DFT results

* TbCoGe [Pnma], (101) surface: r2SCAN (remark: on (101)) H₂O dissociation barrier starting from the gas-phase molecule at the r2SCAN level 0.00 eV
* orthorhombic MnFeB [Fmmm], (130) surface plane: r2SCAN specific surface energy 2.47 J/m^2
* monoclinic AuPO₄ [C2/c]: HSE06 theoretical band gap 3.66 eV
* orthorhombic Al₂SnO₄ [Ama2], (011) surface plane: r2SCAN (remark: may be polar) specific surface energy 1.24 J/m^2
* monoclinic Zn₂NiTeO₆ [C2/c]: r²SCAN+U V/N 10.8 Å³/atom
* orthorhombic Sr₂CdBi₂ [Cmc2₁]: HSE06 with spin-orbit coupling theoretical band gap 0.00 eV
* tetragonal Os₄Ir₂₈Be₁₆Ga₁₆C [I4mm], spin-restricted: r2SCAN crystallographic density Dx 15.31 g/cm3, E_coh per atom 5.74 eV atom⁻¹, density of states at the Fermi level 0.24 per eV per atom
* monoclinic PdSeO₃ [C2/m]: r²SCAN+rVV10 shear modulus μ 19 GPa, Young's modulus (Y) 48 GPa
* orthorhombic CsNbN₂ [Pbca]: HSE06 theoretical band gap 2.68 eV
* tetragonal Ni₈Ge [I4/mmm]: r2SCAN largest atomic magnetic moment 0.63 μB, volume magnetization μ0M 0.50 T, Fermi-level spin polarization magnitude 51 %, E(lowest non-FM order) − E(FM) 25 meV per magnetic atom
* orthorhombic Pb₂SiS₆ [Ibam]: r²SCAN+rVV10 net spin moment 0.00 μB per atom
* FeIr3 [Pm-3m]: r2SCAN bulk modulus B 306 GPa
* trigonal Fe₂Co₃Ge [P3̄m1], (112̄0) surface plane: r2SCAN specific surface energy 2.22 J/m^2
* L10 FePd [P4/mmm]: r2SCAN crystallographic density Dx 9.84 g/cm3, energy above the lowest-energy combination of other phases 8 meV atom⁻¹, E_coh per atom 4.50 eV atom⁻¹, density of states at the Fermi level 0.61 per eV per atom
* Ca2LaSnN [P4/mmm], neutral N vacancy, N-rich: r2SCAN E_form 3.53 eV
* trigonal Mn₂Co₃Al [P3̄m1]: r2SCAN crystallographic density Dx 7.64 g/cm3, energy above the lowest-energy combination of other phases 37 meV atom⁻¹, E_coh per atom 4.29 eV atom⁻¹, density of states at the Fermi level 0.81 per eV per atom
* tetragonal Y₂Au₂Sn [P4₂/mnm]: r²SCAN+rVV10 crystallographic density Dx 9.97 g/cm3, energy above the lowest-energy combination of other phases 28 meV atom⁻¹, E_coh per atom 4.88 eV atom⁻¹, density of states at the Fermi level 0.32 per eV per atom
* rutile SnO₂ [P4₂/mnm], (110) surface plane: band alignment in G0W0 (on r²SCAN's bands) ionisation potential of the most stable crystal face from one-shot GW 9.52 eV, G0W0 electron affinity 6.56 eV [measured: SnO2 (P42/mnm): electron affinity = 4.8 eV; SnO2 (rutile, P42/mnm): ionisation energy = 8.5 eV]
* chalcopyrite LiInS₂: r2SCAN high-frequency dielectric constant ε∞ (r2SCAN) 4.61
* tetragonal Pd₅AlGe [P4/mmm], (100) surface plane: RPBE RPBE adsorption energy of H -0.11 eV
* cubic ordered InSb₀.₇₅As₀.₂₅ [P4̄3m], Sn substituting for Sb: the study of a defect (r²SCAN+rVV10, against HSE06's band edges) defect formation enthalpy at mid-gap EF under the growth conditions most favourable to the defect 0.57 eV
* Ru63Zn [Fmm2]: r2SCAN net spin moment 0.00 μB per atom
* trigonal CaBi₂O₆ [P3̄1m]: HSE06 theoretical band gap 2.81 eV
* hexagonal Ce₂CuGe₃ [P6̄m2]: r²SCAN+rVV10 V/N 21.6 Å³/atom
* Sn15GeO32 [Fmmm], (011) surface: r2SCAN specific surface energy 1.43 J/m^2
* tetragonal ordered Hg₀.₂Cd₀.₈Te [I4̄m2]: r²SCAN+rVV10 formation energy per atom -0.44 eV atom⁻¹
* Er2Mn2O7 [Fd-3m]: two-component LDA defect-free positron lifetime τ_bulk 134.4 ps
* Sc8Ti9WB36 [R-3m], (01-12) surface: r2SCAN work function φ 4.08 eV
* monoclinic NaV₄O₈ [Cm]: HSE06 theoretical band gap 1.31 eV
* CsCrV2O7 [P2/c]: HSE06 theoretical band gap 3.07 eV
* Ag3BiSe4 [C2/m], (001) surface: the study of adsorption in HSE06 (starting from r²SCAN+rVV10's structures) E_ads(S) from HSE06 0.16 eV
* calcite-type InBO3 [R-3c]: r²SCAN+rVV10 electron effective mass 0.45 m₀